Task: estimate the HSE06 result for MgCd2HgTe4 [No. 111] (at 4 GPa).
Answer: theoretical electronic band gap 1.69 eV

Q: What does GW (G0W0 from r2SCAN) give for In2AlN3 [No. 119] (+1.5% biaxial strain in the (001) plane)?
A: The theoretical electronic band gap is 1.40 eV.

Task: estimate the r2SCAN+D3(BJ) result for Cs3ClBr2 [No. 71].
Answer: theoretical electronic band gap 5.02 eV

Q: What does DD-RSH-CAM give for Zn2F3I [No. 8]?
A: The theoretical electronic band gap is 6.51 eV.

Task: estimate the AM05 result for ZrNbV2N4 [No. 25].
Answer: theoretical electronic band gap 0.00 eV

Q: What does WC give for ZrRuAl2 [No. 216]?
A: The theoretical electronic band gap is 0.28 eV.

Task: estimate the RS-DDH result for orthorhombic Sb2Se3 [Pnma] (-1% biaxial strain in the (100) plane).
Answer: theoretical electronic band gap 1.27 eV
In experiments on unstrained Sb2Se3 (Pnma), the band gap is 1.2 eV (300 K).

Task: estimate the RS-DDH result for BiSbTe2I2 [No. 6].
Answer: theoretical electronic band gap 1.47 eV

Task: estimate the B1WC result for HgBi2F8 [C2/m].
Answer: theoretical electronic band gap 4.67 eV

Task: estimate the HSE06 result for Na3H2F [No. 164].
Answer: theoretical electronic band gap 4.80 eV

Q: What does GW (G0W0 from PBE) give for KNa2Sb [No. 225] (+0.8% biaxial strain in the (001) plane)?
A: The theoretical electronic band gap is 1.52 eV.
In the lab, unstrained KNa2Sb (Fm-3m) shows a band gap of 1.0 eV.

Q: What does vdW-DF-C09 give for Na3Cd2Cl7 [No. 139]?
A: The theoretical electronic band gap is 2.46 eV.

Task: estimate the r2SCAN+D3(BJ) result for P [Amm2].
Answer: theoretical electronic band gap 1.05 eV
In experiments on P (black phosphorus (orthorhombic), Cmce), the band gap is 0.33 eV (4.4 K, scanning tunneling spectroscopy).

Q: What does DD-PBE0 give for CdZn5S4Se2 [P3m1]?
A: The theoretical electronic band gap is 2.64 eV.

Task: estimate the HISS result for TiPd7 [No. 225] (+1.5% biaxial strain in the (001) plane).
Answer: theoretical electronic band gap 0.00 eV

Q: What does HSE06 give for GaAlBN3 [Imm2]?
A: The theoretical electronic band gap is 4.22 eV.